Ge4 Ni2 Pt1 in No. 166 by HSE06 hybrid DFT => mean density of states in a window of roughly ±0.2 eV centred on EF 0.255 states/eV per atom, Hill shear modulus 51.86 GPa, modulus of elasticity (Hill average) 138.8 GPa, C11 201.4 GPa, C12 135.7 GPa, C13 82.11 GPa
CuGa2Te4 in P-42m by r2SCAN meta-GGA => mean density of states in a window of roughly ±0.2 eV centred on EF 0.495 states/eV per atom, Hill shear modulus 16.96 GPa, modulus of elasticity (Hill average) 44.32 GPa, relative total energy (Fmm2 phase taken as zero) 3.43 meV per atom, polycrystalline Poisson's ratio ν (Hill average) 0.306, polycrystalline P-wave velocity 3.256 km/s
Li10 P2 S12 Si1 in No. 105 by HSE12s => calculated minimum direct band gap 3.658 eV, directionally averaged hole effective mass (harmonic mean) 2.631 mₑ
Al6 Ga2 Ru1 in No. 189 by r2SCAN meta-GGA => formation enthalpy -0.2 eV atom⁻¹
Al2 W1 in No. 139 by HSE06 hybrid DFT => mean density of states in a window of roughly ±0.2 eV centred on EF 0.572 states/eV per atom, Fermi velocity averaged over the Fermi surface 4.698 10⁵ m/s
Fe2 Pt1 Rh5 in No. 139 by PET-OMat-S (machine-learned potential) => volume per atom 14 Å3/atom
Cd1 F8 H4 Mg1 in No. 22 by SevenNet-0+D3(BJ) (machine-learned potential) => frequency of the lowest Γ-point optical mode (negative values denote imaginary frequencies) 62.67 1/cm
S3 Ti1 in No. 11, +1.5% shear strain between [010] and [001] by SCAN+rVV10 => calculated minimum direct band gap 0.531 eV [lab value: unstrained S3 Ti1 (P21/m): band gap 1.07 eV (optical absorption)]
Ag2 Cu4 Ni1 in No. 160 by DFT (PBEsol) => volume per atom 13 Å3/atom
F3 Y1 in No. 59 by HSE06 hybrid DFT (remark: doubtful) => average electron effective mass 2.22 mₑ
SbNiF6 in R-3, at 1.5 GPa by DFT (PBEsol) => optical reflectivity at a wavelength of 589 nm 37.41 %, real part of the complex refractive index at 589 nm 1.073, k (589 nm) 1.600, real part of the complex refractive index at 193 nm 1.384, k (193 nm) 0.577
B3 Ru2 in No. 194, +2.25% shear strain between [11-20] and [0001] by DFT-LDA => mean density of states in a window of roughly ±0.2 eV centred on EF 0.209 states/eV per atom